Within hybrid DFT (HSE06), grumiplucite (HgBi2S4) is found to have a calculated smallest direct gap of 2.063 eV. When it is measured, the band gap is 1.41 eV (powder, diffuse reflectance).
Cu5Fe (space group Cmmm) was studied in hybrid DFT (HSE06), where its energy of formation equals 0.1 eV per atom.
Within HISS, YTaGa (space group P4/nmm) (remark: without LO-TO splitting) is found to have a top optical phonon of 212 cm⁻¹.
Hf3Pd2Al3 (space group P-62m) (-2% uniaxial strain along [1-100]) was studied in HSE12s, where its density of states within about 0.2 eV of the Fermi level equals 0.452 states/eV per atom, its energy relative to the unstrained cell equals 2.580 meV/atom and its uniaxial stress, positive in tension equals -2.234 GPa.
LiMgSc8Au2Zn4 (space group P2/m) was studied in PET-OMat-S (machine-learned potential), where its volume equals 20 Å³ per atom.
AlSCl (space group P21/m) was studied in r2SCAN+D3(BJ), where its lattice constant a equals 5.367 Å, its lattice constant b equals 3.636 Å, its lattice constant c equals 7.382 Å, its density equals 2.179 g/cm³, its mean distance to the nearest neighbour equals 2.148 Å and its β of the conventional cell equals 90.52 °. Measurements on AlSCl (orthorhombic) find a density of 1.87 g/cm³.
Within DFT (r2SCAN), Ti4PtGa (space group I422) (+1.6% biaxial strain in the (110) plane) is found to have a lattice constant a of 6.234 Å, a lattice constant c of 5.189 Å, a density of 7.521 g/cm³, a mean distance to the nearest neighbour of 2.661 Å, a shortest distance from Ti to its first shell of neighbours of 2.674 Å and a longest distance from Ti to its first shell of neighbours of 2.716 Å.
NiB4 (space group R-3m) was studied in PET-OMat-S (machine-learned potential), where its bulk modulus equals 241 GPa.